First-principles data

At the rev-vdW-DF2 level, delta-gallium selenide (P6_3mc) (uniaxial [11-20] strain of -0.5%) shows a V/N of 24.9 Å^3/atom. In experiments on unstrained GaSe (P63mc), the volume is 24.41 Å³/atom (diffraction). At the PBE+D3(BJ) level, Ag2Al2SSe3 (P3m1) shows a V/N of 23.7 Å^3/atom.